Simulation summary

Within DD-r2SCANH with spin-orbit coupling, Cs₃Cu₂I₅ in Pnma, No. 62 (structure relaxed with r2SCAN+rVV10) is found to have a calculated bandgap of 4.9 eV. Experimentally, it has an optical gap of 4.1 eV (300 K, lowest peak of the photoluminescence excitation spectrum). Within rVV10, Reuss's bound, as under hydrostatic pressure, PbBrF in P4/nmm is found to have a bulk modulus B of 46 GPa. Within revPBE+D3, perovskite SmCrO₃ (remark: 4f moments left out) is found to have a μ_spin(Cr) of 2.25 μ_B. Within DFT-LDA, orthorhombic BaH₂ is found to have a calculated minimum direct energy gap of 3.01 eV. Within DFT (PBE), Mn4Nb2O9 in P-3c1 is found to have a lattice parameter a of 5.294 Å and a length of lattice vector c of 14.450 Å. Measurements on it find a = 5.335, c = 14.32 Å (Nb2Mn4O9 type). L12 UAl₃ was studied in HSE06 hybrid DFT, where its lattice parameter a equals 4.290 Å. Experiment gives it a = 4.28 Å (L1_2 (AuCu3 type)). orthorhombic perovskite SmFeO₃ was studied in DFT (PBEsol) (remark: in its own antiferromagnetic order; 4f moments left out), where its magnetization M equals 0.0 μB per atom. Experiment gives it a saturation moment per atom of 0.0082 μB (orthoferrite, in a saturating field, weak ferromagnetic moment of canted antiferromagnet). Within LAK, BaZnF₄ in Cmc2₁, No. 36 is found to have a calculated minimum direct energy gap of 5.39 eV. KYbW2O8 in C2/c was studied in r2SCAN0, where its lattice parameter a equals 10.571 Å, its cell parameter along the b axis equals 10.236 Å, its length of lattice vector c equals 7.454 Å and its β angle equals 130.77 deg. TiFe in Pm3̄m, No. 221 was studied in rev-vdW-DF2, where its μ_spin(Ti) equals 0.00 μ_B and its μ_spin(Fe) equals 0.00 μ_B. CaTe2O5 in P21/c was studied in HSE06 hybrid DFT, where its ε(0) equals 12. When CaTe2O5 (phase not stated) is measured, the static permittivity is 19.3 (ceramic, at 10 GHz). Within revPBE+D3, gamma-Ni₃₁Si₁₂ is found to have an E_f of -0.6 eV per atom. In the lab, it shows a formation enthalpy of -1850 kJ/mol, or -0.4459 eV/atom. Within r2SCANh, Ca3Al2Si3O12 in Ia-3d (remark: of the electrons alone, at long wavelengths) is found to have an index of refraction of 1.73 and an optical anisotropy Δn of 0.000. In the lab, Ca3Al2Si3O12 (Ia-3d) shows a refractive index of 1.734 (at 589 nm). V5Ge3 in I4/mcm was studied in rev-vdW-DF2, where its E_f equals -0.4 eV per atom. Experiment gives it a formation enthalpy of -331.8 kJ/mol, or -0.4299 eV/atom (tetragonal, 298 K). Within HSE06 hybrid DFT, berndtite (SnS₂) in P3̄m1, No. 164 is found to have an ε(0) of 11. As measured, it has a static permittivity of 17.8 (in the basal plane, infrared reflectivity). Within r2SCAN+D4, monoclinic Cu2GeS3 in Cc is found to have an elastic stiffness c33 of 147 GPa, an elastic stiffness c44 of 30.9 GPa and an elastic stiffness c66 of 42.8 GPa. Within vdW-DF3-opt2, tetragonal BiOBr in P4/nmm (remark: without LO-TO splitting) is found to have a highest-frequency Γ mode without LO–TO splitting of 449 1/cm. full-Heusler Co₂FeGa was studied in DFT-LDA, where its E_f equals -0.2 eV per atom. In the lab, it shows a formation enthalpy of -103 kJ/mol, or -0.267 eV per atom (give or take 0.027, at 298 K, by direct synthesis calorimetry). Within LAK, rock salt EuSe is found to have a shear modulus (isotropic average) of 32.6 GPa, an isotropic modulus of elasticity E of 76.3 GPa, an isotropic Poisson ratio ν of 0.170, an elastic stiffness c11 of 106 GPa, an elastic stiffness c12 of 4.7 GPa and an elastic stiffness c13 of 4.7 GPa. In the lab, it shows a C11 of 116 GPa (cubic, 77 K) and a C12 of 12 GPa (cubic, 77 K). K3SbS4 in Cmc21 was studied in revPBE+D3, where its cell volume per atom equals 28 Å³/atom. Measurements on it find a volume of 29.12 Å³/atom (diffraction). CsErZnSe3 in Cmcm was studied in MS2, where its E_f equals -1.5 eV per atom. Within r2SCAN meta-GGA, Ba3MgTa2O9 in P-3m1 (on the r2SCAN+D4 structure) (remark: of the electrons alone, at long wavelengths) is found to have an index of refraction of 2.06 and an optical anisotropy Δn of 0.0234. Within rVV10, TiOCl in Pmmn, No. 59 is found to have a cell volume per atom of 16 Å³/atom. In experiments on it, the volume is 17.06 Å³/atom (diffraction). Within vdW-DF2, NiPS₃ in C2/m, No. 12 is found to have a lattice parameter a of 6.026 Å, a cell parameter along the b axis of 10.435 Å, a length of lattice vector c of 6.898 Å and a β angle of 106.78 deg. Experimentally, it has a = 5.811, b = 10.089, c = 6.628 Å (monoclinic layered, on the paper's own axes). langbeinite-type Tl₂Cd₂(SO₄)₃ was studied in PBE0, where its E_f equals -1.4 eV per atom. Within HSE06 hybrid DFT, scheelite-type BaWO₄ in I4₁/a, No. 88 is found to have a calculated minimum direct energy gap of 6.47 eV. Eu2ZnGe2OS6 in P-421m was studied in PBE+D3, where its μ_spin(Eu) equals 6.70 μ_B. Within vdW-DF3-opt2, LiSrBO₃ in P2₁/c, No. 14 is found to have an E_f of -2.8 eV per atom. Within rev-vdW-DF2, cubic GaSb is found to have a speed of sound for longitudinal waves of 3.97 km s⁻¹, a shear-wave speed of 2.32 km s⁻¹ and a Debye temperature of 246 K. When it is measured, the longitudinal speed of sound is 4.3 km/s, the transverse speed of sound is 2.52 km/s and the Debye temperature is 269 K (cubic, 300 K). Within vdW-DF3-opt2, L21 Rh₂CuSn is found to have a cell volume per atom of 15 Å³/atom. In experiments on Rh2CuSn (Fm-3m), the volume is 14.51 Å³/atom (diffraction). Within rev-vdW-DF2, B2 RuAl in Pm-3m is found to have a bulk modulus B of 212 GPa. Experiment gives it a bulk modulus of 208 GPa. NaAsS₂ in P2₁/c, No. 14 was studied in B3LYP (remark: it relaxed far from the starting structure), where its cell volume per atom equals 26 Å³/atom. Experiment gives it a volume of 23.00 Å³/atom (diffraction).